Q: What does PBEsol give for orthorhombic Ga3AlAs3N [Pmm2]?
A: The lowest optical-branch frequency at the BZ center (negative for an imaginary mode) is 66.67 cm^-1.

Task: estimate the r2SCAN+rVV10 result for rhombohedral Cu2Si [R-3m].
Answer: volume per atom 12.7 Å³/atom

Q: What does MACE-MPA-0 (machine-learned potential) give for YNiRh [P-6m2]?
A: The bulk modulus B is 119 GPa.

Q: What does PET-OMAD-S (machine-learned potential) give for CuInS2 [Pmn21]?
A: The bulk modulus B is 68 GPa.
When CuInS2 (I-42d) is measured, the bulk modulus is 75 GPa.

Q: What does PBEsol give for triclinic LiAgCdSiSe3Te [P1]?
A: The bulk modulus B is 42 GPa.

Q: What does MACE-MPA-0 (machine-learned potential) give for monoclinic Ag2CdSiS3Se [Cm]?
A: The G_Hill is 14.96 GPa, the E_Hill is 40.83 GPa, the Hill-averaged Poisson ratio is 0.364, the polycrystalline longitudinal sound velocity is 3.898 km/s, the polycrystalline transverse sound velocity is 1.800 km/s and the Debye temperature Θ_D from the average sound velocity is 209.6 K.

Task: estimate the HSE06 result for tetragonal Ni2AgGa [I4/mmm].
Answer: lowest optical-branch frequency at the BZ center (negative for an imaginary mode) 137.8 cm^-1

Q: What does optB88-vdW give for hexagonal LaPdGa [P-6m2]?
A: The volume per atom is 23.0 Å³/atom.

Task: estimate the LAK result for cubic RhAgCu4 [F-43m].
Answer: electronic density of states near the Fermi level (within about 0.2 eV) 0.426 states/eV per atom

Q: What does rVV10 give for rhombohedral PdO2 [R-3m] (on the lattice of NiO2)?
A: The theoretical minimum direct energy gap is 1.158 eV.

Q: What does r2SCAN give for tetragonal Pd8B3C [P422]?
A: The lowest optical-branch frequency at the BZ center (negative for an imaginary mode) is -177.2 cm^-1.

Q: What does r2SCAN give for Na2HgS2 [I4/mmm]?
A: The static relative permittivity is 6.5.

Q: What does PBEsol give for tetragonal Cs2CdCl2Br2 [I4/mmm] (remark: without LO-TO splitting)?
A: The highest optical phonon frequency at Γ is 212 cm^-1.

Q: What does LDA give for tetragonal InPS4 [I-4] (+1% uniaxial strain along [001])?
A: The theoretical minimum direct energy gap is 2.339 eV.
When unstrained InPS4 (I-4) is measured, the band gap is 3.44 eV.

Task: estimate the WC result for PdPtAl4 [P4/mmm] (remark: doubtful).
Answer: electronic density of states near the Fermi level (within about 0.4 eV) 0.341 states/eV per atom

Task: estimate the rev-vdW-DF2 result for triclinic Ba3As2P4N8O6 [P-1].
Answer: volume per atom 14.0 Å³/atom

Task: estimate the PBEsol result for orthorhombic La2ZnGa [Pmm2].
Answer: bulk modulus B 44 GPa

Task: estimate the r2SCAN result for tetragonal Ba2SbBr [P4/mmm].
Answer: electronic density of states near the Fermi level (within about 0.2 eV) 0.052 states/eV per atom

Task: estimate the PET-MAD-S 1.6 (machine-learned potential) result for trigonal Fr6Te2SeS [P3].
Answer: volume per atom 47.0 Å³/atom

Task: estimate the r2SCAN+SOC result for tetragonal ZnTl2SnP4 [I-42m].
Answer: theoretical E_g 0.18 eV

Q: What does WC give for tetragonal Sc2SbTe [P4/mmm]?
A: The lowest optical-branch frequency at the BZ center (negative for an imaginary mode) is 25.65 cm^-1.

Q: What does HSE06 give for hexagonal Sc3CuIn3Si2 [P-62m]?
A: The formation energy is -0.46 eV atom⁻¹.

Q: What does r2SCAN give for trigonal Ta2C [P-31m]?
A: The volume per atom is 13.8 Å³/atom.
Experiment gives Ta2C (P-3m1) a volume of 13.77 Å³/atom (293 K, diffraction).

Q: What does HSE06+D3 give for NBrCl [P-1] (+2.4% biaxial strain in the (100) plane, other dimensions held)?
A: The lowest optical-branch frequency at the BZ center (negative for an imaginary mode) is -131.7 cm^-1.